{"formula": "hexagonal NiSb", "case": "+2% biaxial strain in the (0001) plane", "xc": "MACE-MPA-0 (machine-learned potential)", "energy difference ΔE with respect to the unstrained lattice [meV/atom]": 9.877, "mean in-plane stress σ_∥ (positive = tensile) [GPa]": 4.322}
{"formula": "TiNbAl6", "sg": "P4/mmm", "xc": "PBE", "formation energy from the elements [eV/atom]": -0.41}
{"formula": "SnSi₂O₆", "sg": "#21", "xc": "PBE", "V/N [Å^3/atom]": 16.4}
{"formula": "In2GaAlO6", "sg": "R3", "case": "-1% uniaxial strain along [0001]", "xc": "PBEsol", "length of lattice vector a [angstrom]": 5.212, "unit-cell parameter c [angstrom]": 13.44, "crystal density [g/cc]": 6.653, "mean nearest-neighbour distance [angstrom]": 1.955, "shortest Al–X distance (X in the first shell) [angstrom]": 1.891, "longest Al bond length in the first coordination shell [angstrom]": 1.987}
{"formula": "InAlO₃", "sg": "#161", "xc": "PBE", "hole effective mass m_h* harmonically averaged over directions [m_0]": 2.648}
{"formula": "Ga₄AlP₂As₃", "sg": "#160", "xc": "LDA", "V/N [Å^3/atom]": 21.2}
{"formula": "YGaSc2In2N6", "sg": "C2", "case": "at 2 GPa", "xc": "HSE03", "calculated energy gap [eV]": 2.56}
{"formula": "Cu₃Fe₂VO₆", "sg": "#164", "xc": "PBE+U", "V/N [Å^3/atom]": 11.9}
{"formula": "Sc₃FeBC₃", "sg": "#8", "xc": "SevenNet-0 (machine-learned potential)", "lowest zone-centre optic mode frequency (negative when imaginary) [1/cm]": 150.6}
{"formula": "Co₃Pt₂Si₁₀", "sg": "#139", "xc": "PET-OMat-S (machine-learned potential)", "shear modulus (VRH average) [GPa]": 48.98, "Young's modulus (Voigt–Reuss–Hill average) [GPa]": 132.1, "C11 [GPa]": 228.2, "C12 [GPa]": 74.91, "C13 [GPa]": 123.5, "C33 [GPa]": 205.4}
{"formula": "monoclinic WP₂", "case": "+2.4% uniaxial strain along [001], other dimensions held", "xc": "r2SCAN", "mean nearest-neighbour distance [angstrom]": 2.398, "shortest W–X distance (X in the first shell) [angstrom]": 2.495, "longest W bond length in the first coordination shell [angstrom]": 3.192}
{"formula": "Li₄GeCO₆", "sg": "#5", "case": "at 12 GPa", "xc": "HSE06@PBE", "calculated lowest direct bandgap [eV]": 6.828}
{"formula": "MoPt2-type VPt2", "sg": "Immm", "experimental value": "a = 2.73, b = 3.8, c = 8.323 Å (diffraction, on the paper's own axes)", "xc": "r2SCAN", "length of lattice vector a [angstrom]": 2.725, "length of lattice vector b [angstrom]": 3.794, "unit-cell parameter c [angstrom]": 8.382, "crystal density [g/cc]": 16.91, "mean nearest-neighbour distance [angstrom]": 2.690, "shortest V–X distance (X in the first shell) [angstrom]": 2.695}
{"formula": "GeSi3C4", "sg": "Pmm2", "case": "at 4 GPa", "xc": "GFN1-xTB (tight binding)", "electronic density of states near the Fermi level (within about 0.2 eV) [states/eV per atom]": 0.234}
{"formula": "Na₂TaNbO₆", "sg": "#225", "xc": "revTPSS", "V/N [Å^3/atom]": 12.5}
{"formula": "LuTaO4", "sg": "P-4m2", "xc": "PET-OMAD-S+D3(BJ) (machine-learned potential)", "lowest zone-centre optic mode frequency (negative when imaginary) [1/cm]": -62.90}
{"formula": "cubic SrTiO₃", "sg": "#221", "xc": "SevenNet-l3i5 (machine-learned potential)", "total energy with respect to the R3m structure [meV/atom]": 1.38}
{"formula": "orthorhombic SnF₂", "experimental value": "a = 4.989, b = 5.139, c = 8.478 Å (powder, diffraction, on the paper's own axes)", "xc": "PBEsol", "remark": "doubtful", "length of lattice vector a [angstrom]": 4.801}
{"formula": "CaPbZr₂O₆", "sg": "#99", "xc": "PBEsol", "crystal density [g/cc]": 6.137, "mean nearest-neighbour distance [angstrom]": 2.113, "length of lattice vector a [angstrom]": 4.079, "unit-cell parameter c [angstrom]": 8.550, "mean distance d_avg of the 5 nearest atoms from the Zr site [angstrom]": 2.052}
{"formula": "rock-salt ZrN", "sg": "Fm-3m", "experimental value": "volume 11.99 Å³/atom (diffraction)", "xc": "WC", "V/N [Å^3/atom]": 11.9}
{"formula": "Ga₂AlPAs₂", "sg": "#44", "case": "-1% biaxial strain in the (001) plane", "xc": "GFN1-xTB (tight binding)", "energy difference ΔE with respect to the unstrained lattice [meV/atom]": 1.341, "mean in-plane stress σ_∥ (positive = tensile) [GPa]": -0.961}
{"formula": "YInTe2Cl2", "case": "sheet, +1.2% biaxial strain in its plane", "xc": "GLLB-SC", "hole effective mass m_h* harmonically averaged over directions [m_0]": 0.781}
{"formula": "SnHg₂S₃", "sg": "#71", "xc": "PET-MAD-S 1.6 (machine-learned potential)", "formation energy from the elements [eV/atom]": -0.23}
{"formula": "TiSiO₄", "sg": "#5", "xc": "MACE-MPA-0 (machine-learned potential)", "compression modulus [GPa]": 25}
{"formula": "InSb", "experimental value": "highest zone-centre phonon 184.8 cm⁻¹", "xc": "revTPSS", "remark": "without LO-TO splitting", "top zone-centre optical mode [1/cm]": 171}
{"formula": "CdCl₂", "sg": "#60", "xc": "r2SCAN", "total energy with respect to the Pnnm structure [meV/atom]": 2.31}
{"formula": "Pb₂TiSnO₆", "sg": "#123", "case": "at 4 GPa", "xc": "PBEsol", "V/N [Å^3/atom]": 12.5}
{"formula": "ScSi₂TaO₈", "sg": "#119", "case": "+1% uniaxial strain along [001]", "xc": "PBE", "hole effective mass m_h* harmonically averaged over directions [m_0]": 2.478, "energy difference ΔE with respect to the unstrained lattice [meV/atom]": 1.281, "stress along the uniaxial loading direction (positive for tension) [GPa]": 3.770}
{"formula": "InScO3", "sg": "P3m1", "xc": "r2SCAN", "length of lattice vector a [angstrom]": 3.383, "unit-cell parameter c [angstrom]": 5.964, "crystal density [g/cc]": 5.836, "mean nearest-neighbour distance [angstrom]": 2.120, "shortest O–X distance (X in the first shell) [angstrom]": 2.001, "longest O bond length in the first coordination shell [angstrom]": 2.902}
{"formula": "CoIrCl₆", "case": "2D form", "xc": "TPSS", "EA [eV]": 5.32}
{"formula": "calcite-type FeBO₃", "sg": "#167", "case": "+0.8% uniaxial strain along [0001]", "experimental value": "unstrained FeBO3 (rhombohedral calcite structure, R-3c): a = 4.626, c = 14.493 Å (single crystal); unstrained FeBO3 (trigonal, R-3c): density 4.28 g/cm³ (298 K, X-ray density)", "xc": "r2SCAN", "remark": "not the ground state", "length of lattice vector a [angstrom]": 4.637, "unit-cell parameter c [angstrom]": 14.60, "crystal density [g/cc]": 4.202, "mean nearest-neighbour distance [angstrom]": 1.511, "shortest O–X distance (X in the first shell) [angstrom]": 1.379, "longest O bond length in the first coordination shell [angstrom]": 1.379}
{"formula": "CuPt-ordered In2AsSb", "sg": "R3m", "case": "+1.6% biaxial strain in the (11-20) plane, other dimensions held", "experimental value": "InAs0.50Sb0.50 (alloy, zinc blende, F-43m): band gap 0.11 eV (film, 5 K, magneto-infrared transmission)", "xc": "LDA", "calculated energy gap [eV]": 0.00}